Computed values

Zr2CoCuGe2(011) slab (Pmc21); r²SCAN+rVV10; surface energy per unit area: 2.06 J m-2
Ca3UO6(01-12) slab (R-3); r²SCAN (remark: on (01−12), next to Ca and O); kinetic barrier to dissociation of surface-bound H2 with the r2SCAN meta-GGA: 0.25 eV; r2SCAN E_act for surface dissociation of H2 (gas-phase initial state): 0.065 eV; E_ads(dissociated H2, adjacent fragments, r2SCAN): -0.20 eV; r2SCAN saddle-point energy for H2 dissociation: 0.06 eV
La3Fe5O12 garnet; r²SCAN; G: 68 GPa; E: 177 GPa
Y3Cu11(012) slab (Immm); r²SCAN; surface energy per unit area: 1.40 J m-2
zincblende BeO; an optimally tuned hybrid (PBE-based); computed energy difference ΔEg between the smallest direct and fundamental band gaps using the optimally tuned (OT) hybrid: 0.85 eV; tuned short-range Hartree–Fock exchange fraction: 36.6 %; spread of the Wannier function used for tuning: 0.81 Å²
Ba3Rh4Zn4(411) slab (I-43m); r²SCAN; surface energy per unit area: 1.06 J m-2
V2TcRu(331) slab (Fm-3m); r²SCAN; E_vac − EF: 4.30 eV
Pb2CdO2Cl2 (C2/m); r²SCAN+rVV10; bulk modulus B0: 36 GPa
double perovskite Sr2CuTeO6(112) slab; band alignment (HSE06, as a correction to r²SCAN+rVV10) (remark: a learned potential puts a cut that couldn't be used 0.10 J/m² lower); HSE06 limiting barrier height for carriers from InP: -0.27 eV; HSE06 valence band offset (hole barrier) from InP at the most stable surface: 1.97 eV; HSE06 conduction band offset relative to InP for the most stable surface: -0.27 eV
ordered Mg0.4Cd0.2Zn0.4S (I-4m2); DD-r²SCANH with spin-orbit coupling; computed band gap: 4.12 eV
Zn8Ta15MoN32 (P1); HSE06; computed band gap: 0.94 eV
HfSe (P-6m2); r²SCAN; bulk modulus B0: 136 GPa
La12Ni6Ga (Im-3), (111) surface, no spin; r²SCAN; surface energy per unit area: 0.84 J m-2
TiBe8Si7As4P12 (P1); an optimally tuned hybrid (PBE-based); tuned short-range Hartree–Fock exchange fraction: 17.2 %; spread of the Wannier function used for tuning: 2.89 Å²
Ti3Mn2Rh(110) slab (P4/mmm); r²SCAN; surface energy per unit area: 2.13 J m-2
MgAs2O4 (P42/mbc), (201) surface; r²SCAN; surface energy per unit area: 0.50 J m-2
CoIr3 (I4/mmm), dilute Ti solute; r²SCAN; dilute heat of solution of Ti: -2.63 eV; titanium solution energy E_sol at saturation: 0.65 eV; V(cell with one Ti solute) − V(pristine cell): 3.4 Å^3
Pt3Si2 (Cmcm), Ar_i; r²SCAN; relaxation volume of one Ar interstitial: 27.9 Å^3; Δμ_tot of the cell upon incorporation of a single Ar atom: 0.00 μ_B
PuCu6Ga6(010) slab (Immm); r²SCAN; *H2O adsorption energy ΔE from r2SCAN: -0.61 eV; *NH3 adsorption energy ΔE from r2SCAN: -1.00 eV; H2O adsorption energy minus NH3 adsorption energy with the r2SCAN meta-GGA functional: 0.383 eV
Sr2SnO4 (P42/ncm); HSE06; computed band gap: 4.66 eV; vs experiment: Sr2SnO4 (Cmce): optical gap = 4.6 eV (roughly, at an unstated temperature, by optical absorption)
La3SnO6 (R-3); HSE06; total magnetic moment per atom: 0.00 μB per atom
CuGeAsSe (Pmn21), neutral Vac_Cu; r²SCAN; ΔM_tot per vacancy: 0.00 μ_B
MgZnSi2As4 (I-4); HSE06; computed Eg (direct): 1.81 eV; mass density: 4.10 g/cm^3; signed distance to the hull of all other phases (positive above): 12 meV per atom
FeSb2Se4 (C2/m); r²SCAN+rVV10; volume: 25.3 A^3/atom
Ti2BeSi2(001) slab (C2/m); r²SCAN; r2SCAN E_ads(H2O, molecular): -0.64 eV
BaCoSiO4 (P63); HSEsol; computed band gap: 4.27 eV
Sc2GeN (P63/mmc), He_i; r²SCAN; Eb of one added He atom: -2.18 eV; relaxation volume of one He interstitial: 9.0 Å^3; Δμ_tot of the cell upon incorporation of a single He atom: 0.00 μ_B
VMn2NiP2 (Pmc21); r²SCAN; E_form: -0.68 eV/atom
zincblende Sn0.5Ge0.5(110) slab; r²SCAN; r2SCAN E_ads(H2O, molecular): -0.70 eV
ordered Hg0.5Cd0.5Se (I-42d); r²SCAN+rVV10; E_form: -0.47 eV/atom
LaAsO4 (I41/a); r²SCAN; E_form: -2.60 eV/atom; vs experiment: LaAsO4 (P21/c): formation enthalpy = -1556.9 kJ/mol (298 K)
Cu2MgSiSe4 (Pmn21); r²SCAN; bulk modulus B0: 65 GPa